| Compound | Space group | Method | Remark | Result | observed |
|---|---|---|---|---|---|
| cuprite (Cu$_{2}$O) | - | CHGNet 0.3.0 (machine-learned potential) | - | shear modulus (Hill average) 1.67 GPa; Young's modulus (Hill average) 4.98 GPa; elastic constant C11 147.2 GPa; elastic constant C12 137.8 GPa; elastic constant C44 0.68 GPa; Poisson's ratio (Hill average) 0.494 | shear modulus 10.35 GPa (Cu2O type, Hill average from single-crystal elastic constants, ultrasonic pulse), Young's modulus 30.12 GPa (cuprite, 293 K), C11 126.1 GPa (cuprite, 293 K), C12 108.6 GPa (cuprite, 293 K), C44 10.9 GPa (4 K, ultrasonic pulse echo), Poisson's ratio 0.455 (Cu2O type, Hill average from single-crystal elastic constants, ultrasonic pulse) |
| Fe$_{6}$NiPt | P4/mmm | PET-OMat-S (machine-learned potential) | doubtful: it relaxed to a cell whose proportions differ from the given one's by over 8% | bulk modulus 135 GPa | - |